| Formula | Space group | Case | Method | Remark | Result | expt. |
|---|---|---|---|---|---|---|
| HfSe2 | - | free-standing 2D crystal | optB88-vdW | - | EA 5.11 eV | - |
| CaO | - | +2% biaxial strain in the (001) plane | rigid-ion Morse (force field) | - | atomic volume 14.1 Å3/atom | unstrained CaO (Fm-3m): volume = 13.92 Å³/atom (300 K, diffraction) |
| trigonal Al3SbAs2 | P3m1, #156 | -4.5% biaxial strain in the (0001) plane, other dimensions held | GLLB-SC | - | electron effective mass 0.32 m_0 | - |
| rhombohedral Ag2SnWO6 | R-3, #148 | - | HSE06@PBE | - | computed E_gap 3.80 eV | - |
| Ba2Mn2NiF10 | C2/m | - | PBE+U | - | net magnetization 0.00 μB per atom | - |
| orthorhombic CrW2CN2 | Amm2, #38 | -0.5% uniaxial strain along [100] | PBEsol | - | D(E) averaged from about 0.2 eV below to about 0.2 eV above EF 0.465 states/eV per atom; elastic strain energy 0.699 meV atom⁻¹; uniaxial tensile stress (negative in compression) -4.485 GPa | - |
| Ba2AuInCl8 | P4mm | - | PBE+D3(BJ) | - | cell parameter a 5.012 Å; c-axis lattice parameter 13.85 Å; density 4.153 g/cm^3; ⟨dNN⟩ 2.719 Å; shortest bond length from Ba to its first coordination sphere 2.964 Å; distance from barium to the furthest atom in its first coordination sphere 3.559 Å | - |
| RuW2NbO8 | Cmmm | +3% uniaxial strain along [001] | PBEsol | - | atomic volume 11.1 Å3/atom | - |
| triclinic TiGeSi2N4O2 | P1, #1 | -1% uniaxial strain along [010] | LDA | - | computed minimum direct band gap 2.614 eV | - |
| GaAlO3 | Pm-3m | - | PBE | - | lowest zone-centre optic mode frequency (negative when imaginary) -291.4 cm^-1 | - |
| NaMoSO | R3m | +1% biaxial strain in the (0001) plane | PET-OMAD-S (machine-learned potential) | - | atomic volume 13.5 Å3/atom | - |
| tetragonal KLiO | I4/mmm, #139 | - | PBEsol | - | atomic volume 19.5 Å3/atom | - |
| Li2ScInO4 | I-4m2 | - | r2SCAN | - | atomic volume 10.5 Å3/atom | - |
| tetragonal BiMoN3 | P4mm, #99 | - | optB86b-vdW | doubtful: it includes the strain energy of another functional's geometry | formation energy 0.01 eV atom⁻¹ | - |
| hexagonal Li6CuGa | P-6m2, #187 | - | r2SCAN+D3(BJ) | doubtful: it includes the strain energy of another functional's geometry | formation energy -0.09 eV atom⁻¹ | - |
| rhombohedral La2ScAlO6 | R-3, #148 | - | PBEsol | - | computed minimum direct band gap 4.345 eV | - |